R-phase nitinol (P-3) was studied in r2SCAN, where its unscreened plasma energy of the conduction electrons equals 2.10 eV, its solar energy absorption of an opaque layer equals 42 %, its T_vis of a 10 nm film equals 29 % and its mean imaginary part of the interband dielectric function from 800 to 2500 nm equals 50.
Within r2SCAN, ThMgZn4 (P6/mmm) is found to have an unscreened plasma energy of the conduction electrons of 4.30 eV, a smallest eigenvalue of the unscreened plasma frequency tensor of 4.19 eV, a lowest plasmon frequency of 13.37 eV, a Q_LSP (−ε′/ε″) at 633 nm of 0.17, a solar energy absorption of an opaque layer of 37 % and a T_vis of a 10 nm film of 20 %.
rock salt hafnium nitride (Fm-3m) was studied in r2SCAN, where its unscreened plasma energy of the conduction electrons equals 9.33 eV, its lowest plasmon frequency equals 3.57 eV, its spectral width of the transmission window above the plasmon equals 0.13 eV, its Q_LSP (−ε′/ε″) at 633 nm equals 11, its solar energy absorption of an opaque layer equals 8 % and its T_vis of a 10 nm film equals 59 %. In experiments on HfN (Fm-3m), the plasma energy is 8.01 eV (film, 295 K, Drude-Lorentz fit to published optical spectra).
BaPt3Ge2 (C2/m) was studied in r2SCAN, where its unscreened plasma energy of the conduction electrons equals 3.42 eV, its smallest eigenvalue of the unscreened plasma frequency tensor equals 1.97 eV, its lowest plasmon frequency equals 12.69 eV, its Q_LSP (−ε′/ε″) at 633 nm equals 0.36, its solar energy absorption of an opaque layer equals 42 % and its T_vis of a 10 nm film equals 37 %.
Within r2SCAN+U, Ba2FePtO6 (Fm-3m) is found to have an unscreened plasma energy of the conduction electrons of 1.91 eV, a lowest plasmon frequency of 0.80 eV, a spectral width of the transmission window above the plasmon of 0.46 eV, a solar energy absorption of an opaque layer of 76 %, a T_vis of a 10 nm film of 62 % and a mean imaginary part of the interband dielectric function from 800 to 2500 nm of 0.99.
SrRuRhGe2 (I-4m2) was studied in r2SCAN, where its unscreened plasma energy of the conduction electrons equals 3.73 eV, its smallest eigenvalue of the unscreened plasma frequency tensor equals 3.22 eV, its lowest plasmon frequency equals 13.59 eV, its solar energy absorption of an opaque layer equals 52 %, its T_vis of a 10 nm film equals 31 % and its energy width ΔE of the hyperbolic window equals 0.00 eV.
Within r2SCAN, Pd5Ga (Cmmm) is found to have an unscreened plasma energy of the conduction electrons of 4.91 eV, a smallest eigenvalue of the unscreened plasma frequency tensor of 4.13 eV, a Q_LSP (−ε′/ε″) at 633 nm of 0.66, a solar energy absorption of an opaque layer of 31 %, a T_vis of a 10 nm film of 26 % and an energy width ΔE of the hyperbolic window of 0.00 eV.
V3RuIr2 (P4/mmm) was studied in r2SCAN, where its unscreened plasma energy of the conduction electrons equals 5.82 eV, its smallest eigenvalue of the unscreened plasma frequency tensor equals 4.23 eV, its lowest plasmon frequency equals 12.24 eV, its solar energy absorption of an opaque layer equals 36 %, its T_vis of a 10 nm film equals 10 % and its energy width ΔE of the hyperbolic window equals 0.00 eV.
Y3Ir7Si4 (C2/m) was studied in r2SCAN, where its unscreened plasma energy of the conduction electrons equals 2.64 eV, its smallest eigenvalue of the unscreened plasma frequency tensor equals 1.80 eV, its lowest plasmon frequency equals 20.43 eV, its solar energy absorption of an opaque layer equals 45 %, its T_vis of a 10 nm film equals 24 % and its energy width ΔE of the hyperbolic window equals 0.00 eV.
D023-ZrGa3 was studied in r2SCAN, where its unscreened plasma energy of the conduction electrons equals 4.94 eV, its smallest eigenvalue of the unscreened plasma frequency tensor equals 3.63 eV, its lowest plasmon frequency equals 15.23 eV, its solar energy absorption of an opaque layer equals 40 %, its T_vis of a 10 nm film equals 11 % and its energy width ΔE of the hyperbolic window equals 0.00 eV.
Sc6NbTe2 (P-62m) was studied in r2SCAN, where its unscreened plasma energy of the conduction electrons equals 1.92 eV, its smallest eigenvalue of the unscreened plasma frequency tensor equals 1.73 eV, its lowest plasmon frequency equals 15.30 eV, its Q_LSP (−ε′/ε″) at 633 nm equals 0.17, its solar energy absorption of an opaque layer equals 47 % and its T_vis of a 10 nm film equals 28 %.
PtSnSi (R-3m) was studied in r2SCAN, where its unscreened plasma energy of the conduction electrons equals 7.15 eV, its smallest eigenvalue of the unscreened plasma frequency tensor equals 5.49 eV, its lowest plasmon frequency equals 17.17 eV, its Q_LSP (−ε′/ε″) at 633 nm equals 1.0, its solar energy absorption of an opaque layer equals 27 % and its T_vis of a 10 nm film equals 32 %.
Within r2SCAN, Ca2Pd7Al12 (P-6) is found to have an unscreened plasma energy of the conduction electrons of 3.86 eV, a smallest eigenvalue of the unscreened plasma frequency tensor of 2.71 eV, a lowest plasmon frequency of 15.46 eV, a Q_LSP (−ε′/ε″) at 633 nm of 0.18, a solar energy absorption of an opaque layer of 39 % and a T_vis of a 10 nm film of 27 %.
Within r2SCAN, Pd8SiP2 (C2/m) is found to have an unscreened plasma energy of the conduction electrons of 4.30 eV, a smallest eigenvalue of the unscreened plasma frequency tensor of 3.47 eV, a lowest plasmon frequency of 16.95 eV, a Q_LSP (−ε′/ε″) at 633 nm of 0.08, a solar energy absorption of an opaque layer of 43 % and a T_vis of a 10 nm film of 26 %.
Within r2SCAN, Mn2TeSe2 (Immm) is found to have an unscreened plasma energy of the conduction electrons of 3.27 eV, a smallest eigenvalue of the unscreened plasma frequency tensor of 2.63 eV, a lowest plasmon frequency of 17.74 eV, a solar energy absorption of an opaque layer of 51 %, a T_vis of a 10 nm film of 38 % and an energy width ΔE of the hyperbolic window of 0.00 eV.
Within r2SCAN, Pt9Cu3B5 (P-62m) is found to have an unscreened plasma energy of the conduction electrons of 3.11 eV, a smallest eigenvalue of the unscreened plasma frequency tensor of 2.03 eV, a Q_LSP (−ε′/ε″) at 633 nm of 0.21, a solar energy absorption of an opaque layer of 41 %, a T_vis of a 10 nm film of 26 % and a mean imaginary part of the interband dielectric function from 800 to 2500 nm of 44.
CaBi3 (P-1) was studied in r2SCAN+rVV10, where its unscreened plasma energy of the conduction electrons equals 3.44 eV, its smallest eigenvalue of the unscreened plasma frequency tensor equals 2.03 eV, its lowest plasmon frequency equals 13.02 eV, its Q_LSP (−ε′/ε″) at 633 nm equals 0.11, its solar energy absorption of an opaque layer equals 40 % and its T_vis of a 10 nm film equals 18 %.
Ru2WAl (Fm-3m) was studied in r2SCAN, where its unscreened plasma energy of the conduction electrons equals 3.99 eV, its lowest plasmon frequency equals 20.43 eV, its solar energy absorption of an opaque layer equals 49 %, its T_vis of a 10 nm film equals 16 % and its mean imaginary part of the interband dielectric function from 800 to 2500 nm equals 17.
Ca8Pt2Sn (C2/m) was studied in r2SCAN, where its unscreened plasma energy of the conduction electrons equals 2.41 eV, its smallest eigenvalue of the unscreened plasma frequency tensor equals 1.81 eV, its lowest plasmon frequency equals 10.19 eV, its Q_LSP (−ε′/ε″) at 633 nm equals 0.29, its solar energy absorption of an opaque layer equals 45 % and its T_vis of a 10 nm film equals 40 %.
Ca4PdZn (P4/mmm) was studied in r2SCAN, where its unscreened plasma energy of the conduction electrons equals 4.03 eV, its smallest eigenvalue of the unscreened plasma frequency tensor equals 3.72 eV, its lowest plasmon frequency equals 9.31 eV, its Q_LSP (−ε′/ε″) at 633 nm equals 1.4, its solar energy absorption of an opaque layer equals 29 % and its T_vis of a 10 nm film equals 55 %.
Within r2SCAN, HfRhCuGa (F-43m) is found to have an unscreened plasma energy of the conduction electrons of 4.48 eV, a lowest plasmon frequency of 14.45 eV, a solar energy absorption of an opaque layer of 48 %, a T_vis of a 10 nm film of 40 % and a mean imaginary part of the interband dielectric function from 800 to 2500 nm of 22.
TiMnRu2 (P4/mmm) was studied in r2SCAN, where its unscreened plasma energy of the conduction electrons equals 4.75 eV, its smallest eigenvalue of the unscreened plasma frequency tensor equals 4.67 eV, its lowest plasmon frequency equals 10.43 eV, its solar energy absorption of an opaque layer equals 41 %, its T_vis of a 10 nm film equals 11 % and its energy width ΔE of the hyperbolic window equals 0.00 eV.
SrNi5Sb3 (Cmcm) was studied in r2SCAN, where its unscreened plasma energy of the conduction electrons equals 2.81 eV, its smallest eigenvalue of the unscreened plasma frequency tensor equals 2.27 eV, its lowest plasmon frequency equals 15.07 eV, its Q_LSP (−ε′/ε″) at 633 nm equals 0.36, its solar energy absorption of an opaque layer equals 43 % and its T_vis of a 10 nm film equals 37 %.
Pd8GaBi2 (C2/m) was studied in r2SCAN, where its unscreened plasma energy of the conduction electrons equals 4.22 eV, its smallest eigenvalue of the unscreened plasma frequency tensor equals 4.00 eV, its Q_LSP (−ε′/ε″) at 633 nm equals 0.39, its solar energy absorption of an opaque layer equals 36 %, its T_vis of a 10 nm film equals 26 % and its energy width ΔE of the hyperbolic window equals 0.00 eV.
Ti2AgSn (P4/mmm) was studied in r2SCAN, where its unscreened plasma energy of the conduction electrons equals 3.04 eV, its smallest eigenvalue of the unscreened plasma frequency tensor equals 1.37 eV, its lowest plasmon frequency equals 14.37 eV, its solar energy absorption of an opaque layer equals 47 %, its T_vis of a 10 nm film equals 26 % and its energy width ΔE of the hyperbolic window equals 0.00 eV.
Sc2Pd3Sn2 (R3m) was studied in r2SCAN, where its unscreened plasma energy of the conduction electrons equals 3.63 eV, its smallest eigenvalue of the unscreened plasma frequency tensor equals 3.43 eV, its lowest plasmon frequency equals 13.13 eV, its solar energy absorption of an opaque layer equals 51 %, its T_vis of a 10 nm film equals 33 % and its energy width ΔE of the hyperbolic window equals 0.00 eV.
CaYPd6 (P-6m2) was studied in r2SCAN, where its unscreened plasma energy of the conduction electrons equals 3.77 eV, its lowest plasmon frequency equals 9.54 eV, its solar energy absorption of an opaque layer equals 47 %, its T_vis of a 10 nm film equals 29 %, its energy width ΔE of the hyperbolic window equals 0.00 eV and its mean imaginary part of the interband dielectric function from 800 to 2500 nm equals 26.
Within r2SCAN, Ba2Pt5P (I4mm) is found to have an unscreened plasma energy of the conduction electrons of 3.67 eV, a smallest eigenvalue of the unscreened plasma frequency tensor of 1.11 eV, a lowest plasmon frequency of 11.88 eV, a solar energy absorption of an opaque layer of 51 %, a T_vis of a 10 nm film of 25 % and an energy width ΔE of the hyperbolic window of 0.41 eV.
Within r2SCAN, Ba2Pt3CuGe4 (P-4m2) is found to have an unscreened plasma energy of the conduction electrons of 4.32 eV, a smallest eigenvalue of the unscreened plasma frequency tensor of 3.29 eV, a lowest plasmon frequency of 12.54 eV, a Q_LSP (−ε′/ε″) at 633 nm of 0.55, a solar energy absorption of an opaque layer of 40 % and a T_vis of a 10 nm film of 35 %.
In8Ga2Bi (C2/m) was studied in r2SCAN, where its unscreened plasma energy of the conduction electrons equals 6.73 eV, its smallest eigenvalue of the unscreened plasma frequency tensor equals 6.57 eV, its lowest plasmon frequency equals 11.26 eV, its Q_LSP (−ε′/ε″) at 633 nm equals 1.7, its solar energy absorption of an opaque layer equals 14 % and its T_vis of a 10 nm film equals 13 %.
Hf3Cu2Zn3 (P-62m) was studied in r2SCAN, where its unscreened plasma energy of the conduction electrons equals 3.68 eV, its smallest eigenvalue of the unscreened plasma frequency tensor equals 2.50 eV, its lowest plasmon frequency equals 15.15 eV, its Q_LSP (−ε′/ε″) at 633 nm equals 0.26, its solar energy absorption of an opaque layer equals 41 % and its T_vis of a 10 nm film equals 24 %.
Within r2SCAN, CoNi2Cu (R-3m) is found to have an unscreened plasma energy of the conduction electrons of 7.14 eV, a smallest eigenvalue of the unscreened plasma frequency tensor of 6.46 eV, a lowest plasmon frequency of 11.45 eV, a Q_LSP (−ε′/ε″) at 633 nm of 0.70, a solar energy absorption of an opaque layer of 28 % and a T_vis of a 10 nm film of 23 %.